Calculated properties

Task: estimate the r2SCAN result for In4Ga3P3As4 [R3m] (+3% uniaxial strain along [0001]).
Answer: lattice parameter a 4.098 Å, c 73.08 Å, density ρ 4.973 g/cm³, mean distance to the closest neighbouring atom 2.504 Å, shortest bond length from As to its first coordination sphere 2.485 Å and longest As bond length in the first coordination shell 2.694 Å

Q: What does r2SCAN give for GeSiC [Cm]?
A: The lattice parameter a is 11.36 Å, the b-axis lattice constant is 3.364 Å, the c is 4.929 Å, the density ρ is 4.395 g/cm³, the mean distance to the closest neighbouring atom is 1.853 Å and the lattice angle β of the conventional cell is 115.2 degrees.

Task: estimate the r2SCAN result for Hf2TaNbN4 [P3m1].
Answer: lattice parameter a 3.048 Å, c 11.02 Å, density ρ 12.86 g/cm³ and mean distance to the closest neighbouring atom 2.213 Å

As measured, MoP (P-6m2) has a = 3.22, c = 3.19 Å and a density of 7.34 g/cm³ (hexagonal, 298 K).
Q: What does r2SCAN give for MoP [P-6m2]?
A: The lattice parameter a is 3.236 Å, the c is 3.181 Å, the density ρ is 7.304 g/cm³, the mean distance to the closest neighbouring atom is 2.454 Å and the P–neighbour distance averaged over the 6 closest atoms is 2.454 Å.